According to DFT (PBEsol), monoclinic ZnAg2SiSSe3 [#8] (lattice fixed to that of Ag2CdSiSSe3) has a theoretical lowest direct band-gap energy E_dir of 0.263 eV. In the lab, HgBrI (alloy, Cmc21) at ambient pressure shows a band gap of 2.7 eV (approximate absorption edge from UV-vis diffuse reflectance). According to vdW-DF-C09, orthorhombic HgBrI [#36] (external pressure of 1 GPa) (remark: doubtful) has a theoretical lowest direct band-gap energy E_dir of 1.312 eV. According to QSGW, Pb2HfZrO6 [Fm-3m] has a theoretical lowest direct band-gap energy E_dir of 4.174 eV. According to HSE12s, P3Cl14Br [I4/m] (-3% uniaxial strain along [110]) has a theoretical lowest direct band-gap energy E_dir of 2.924 eV. At the M06-SX level, AlInB8P6Sb4 [Pm] (+2% uniaxial strain along [010]) shows a theoretical lowest direct band-gap energy E_dir of 0.927 eV. According to HSE06 hybrid DFT, MgZnSn2P4O16 [C2/m] has a theoretical lowest direct band-gap energy E_dir of 4.970 eV. According to HSE06 hybrid DFT, orthorhombic Au2PbGeO4 [#23] has a theoretical lowest direct band-gap energy E_dir of 2.529 eV. According to DFT (PBEsol), scheelite-type TcKO4 (+1.6% equibiaxial strain in (001), other strain components zero) has a theoretical lowest direct band-gap energy E_dir of 3.464 eV. According to r2SCAN meta-GGA, trigonal SnMg5S4Te2 [#156] (lattice fixed to that of Mg5ZnS4Te2) has a theoretical lowest direct band-gap energy E_dir of 1.819 eV. According to HSE06 hybrid DFT, orthorhombic ordered Ba2.5Sr0.5Ti2O7 [#38] (external pressure of 4.5 GPa) has a theoretical lowest direct band-gap energy E_dir of 3.448 eV. At the HISS level, C34H44 [P-1] shows a theoretical lowest direct band-gap energy E_dir of 2.333 eV. At the rSCAN level, orthorhombic VGaO4 [#63] shows a theoretical lowest direct band-gap energy E_dir of 3.633 eV. According to HSE06 hybrid DFT, monoclinic Hg2PdTl2Cl8 [#12] has a theoretical lowest direct band-gap energy E_dir of 3.122 eV. At the r2SCAN meta-GGA level, tetragonal AuLa2LiO2Se2 [#115] shows a theoretical lowest direct band-gap energy E_dir of 1.604 eV. As measured, PtS (P42/mmc) has a band gap of 0.64 eV (thermal gap). According to WC, tetragonal PtS has a theoretical lowest direct band-gap energy E_dir of 0.403 eV. According to r2SCANh, monoclinic SnZr2SSe5 [#8] has a theoretical lowest direct band-gap energy E_dir of 1.088 eV. Experimentally, PbBr2 (Pnma) has an optical gap of 3.93 eV (8 K, two-photon excitation spectroscopy). According to r2SCAN+rVV10, rhombohedral PbBr2 [#166] has a theoretical lowest direct band-gap energy E_dir of 2.894 eV. According to DD-PBE0, BaSrYNbO6 [I-4] has a theoretical lowest direct band-gap energy E_dir of 5.200 eV. At the r2SCANh level, monoclinic In2CuAgSe2Te2 [#5] shows a theoretical lowest direct band-gap energy E_dir of 0.742 eV. According to DD-RSH-CAM, hexagonal SrBa2I6 [#189] (+1.6% [11-20] uniaxial strain) has a theoretical lowest direct band-gap energy E_dir of 4.448 eV. According to r2SCAN+rVV10, rhombohedral ordered BiGaS1.5Te1.5 [#160] has a theoretical lowest direct band-gap energy E_dir of 0.442 eV. According to HISS, monoclinic Pb4CdSe3Te2 [#8] has a theoretical lowest direct band-gap energy E_dir of 1.407 eV and a hole eff. mass (directional harmonic avg.) of 0.181 m₀. At the DD-RSH-CAM level, tetragonal MgCaSi2P4 [#82] shows a theoretical lowest direct band-gap energy E_dir of 1.993 eV. According to HSE06+D3(BJ), monoclinic C8H4Cl2N2 [#15] (external pressure of 8 GPa) has a theoretical lowest direct band-gap energy E_dir of 3.071 eV.